Computed values

LAK gives ZnSnF₆ (Fm3̄m) a mean atomic volume of 15.9 A^3/atom. Experimentally, ZnSnF6 (R-3) has a volume of 13.55 Å³/atom (diffraction).

r²SCAN+D3(BJ) predicts that Ge₄SF₆ (R3) has a mean atomic volume of 17.8 A^3/atom.

BEEF-vdW gives HfNbC (Pmn21) a mean atomic volume of 15.3 A^3/atom.

WC predicts that NaSbSe₂ (R3m) has a mean atomic volume of 25.8 A^3/atom.

optB86b-vdW predicts that PbSiGe₆ (I4̄) (+2% isotropic strain within the (001) plane) has a mean atomic volume of 25.9 A^3/atom.

GFN1-xTB (tight binding) gives Bi₄TeSe₅ (Cm) a mean atomic volume of 26.5 A^3/atom.

LDA gives Ra₂ZnWO₆ (Fm3̄m) a mean atomic volume of 13.3 A^3/atom.

PBEsol gives MgHg₂Zn₃Te₆ (P3m1) (-1.2% axial strain in the [0001] direction) a mean atomic volume of 30.8 A^3/atom.

PBEsol gives BaTiN₂ (I4̄2d) (P = 5 GPa) a mean atomic volume of 15.8 A^3/atom.

r2SCAN gives BaPtSeO₆ (P312) a mean atomic volume of 14.5 A^3/atom.

PBEsol predicts that NaLi2Se9 (Imm2) has a mean atomic volume of 22.5 A^3/atom.

r2SCAN gives Mg₃ZrIr₄ (P4/mmm) a mean atomic volume of 15.5 A^3/atom.

GFN1-xTB (tight binding) predicts that InGaP₂ (P3m1) (P = 1.5 GPa) has a mean atomic volume of 23.6 A^3/atom.

r²SCAN+D3(BJ)-ATM+SOC predicts that HfMoB4 (Immm) has a mean atomic volume of 9.2 A^3/atom.

HSE06 gives Au₂In₂BiSb (P4̄m2) (+3% isotropic strain within the (001) plane) a mean atomic volume of 26.3 A^3/atom.

SevenNet-0 (machine-learned potential) gives CsRbLa₂O₄ (P6̄m2) a mean atomic volume of 20.8 A^3/atom.

SOGGA predicts that Ag₃Al₅ (Cmm2) has a mean atomic volume of 16.1 A^3/atom.

HSE06 predicts that CuAg₃Si₂Se₆ (P1) has a mean atomic volume of 24.0 A^3/atom.

r²SCAN+D3(BJ) predicts that Zr₃Se₅Te (P3m1) has a mean atomic volume of 26.4 A^3/atom.

LDA gives Sn₄Te₂S₃Se₃ (P3m1) a mean atomic volume of 25.1 A^3/atom.

MS-PBEl gives TiNiAs (P6₃/mmc) (remark: doubtful: it relaxed to a cell whose proportions differ from the given one's by over 8%) a mean atomic volume of 14.3 A^3/atom.

HSE06 gives Co2Al3 (I4/mmm) a mean atomic volume of 12.3 A^3/atom.

PBEsol gives SrAgBi (Cmc21) a mean atomic volume of 28.2 A^3/atom. As measured, SrAgBi (P63/mmc) has a volume of 29.10 Å³/atom (diffraction).

vdW-DF-cx predicts that LaYV2O8 (I-4m2) has a mean atomic volume of 14.2 A^3/atom.